First-principles data

With MACE-MPA-0+D3(BJ) (machine-learned potential), we obtain for TePCl (space group P3m1) a heat of formation of -0.16 eV per atom.
Calculations on VCuGa2 (space group P4/mmm) with r²SCAN yield an elastic constant C13 of 103.2 GPa, an elastic constant C33 of 243.0 GPa, an elastic constant C44 of 84.64 GPa, a ν_H of 0.267, a longitudinal wave velocity of the polycrystalline aggregate of 5.740 km s⁻¹ and a shear sound speed (polycrystalline) of 3.238 km s⁻¹.
Calculations on C16H10ZnN4O2 (space group P-1) (+2.4% strain along the [100] axis, no transverse cell relaxation) with rVV10 yield a calculated direct gap E_g,dir of 2.439 eV.
Calculations on MgGa3 (space group Pm-3m) with LDA (remark: doubtful) yield a mean Fermi speed of 12.32 10⁵ m/s.
With HSE, we obtain for ordered Cd0.75Hg0.25Se (space group R3m) a volume per atom of 29.1 Å³/atom.
Calculations on CdZrSi2O7 (space group C2) (-3% [100] uniaxial strain) with HSE yield a first-shell Cd bond distance (max.) of 2.266 Å and a mean ε_trans of 0.991 %.
With HSE, we obtain for α-Ga2O3 (space group R-3c) (+2.4% biaxial strain in the (10-10) plane, other dimensions held) a mean nearest-neighbour (NN) spacing of 1.946 Å, a minimum first-shell coordination distance d_min of O of 1.941 Å and a first-shell O bond distance (max.) of 2.134 Å.
Calculations on TiNBr (space group R-3m) (constrained to the ZrNBr lattice) with HSE06+D3(BJ) yield a calculated direct gap E_g,dir of 2.216 eV.
Calculations on MgSc2Te4 (space group R-3m) with rev-vdW-DF2 yield a volume per atom of 28.7 Å³/atom.
With LDA, we obtain for Mn4GeC2As (space group P-6m2) a volume per atom of 10.3 Å³/atom.
Experimentally, unstrained Al4SiC4 (P63mc) has a volume of 11.20 Å³/atom (298 K, diffraction). With r²SCAN, we obtain for Al4SiC4 (space group P63mc) (-2% biaxial strain in the (0001) plane) a volume per atom of 10.8 Å³/atom.
With LDA, we obtain for NaInAs (space group P1) (constrained to the NaInSb lattice) a calculated electronic band gap of 0.00 eV.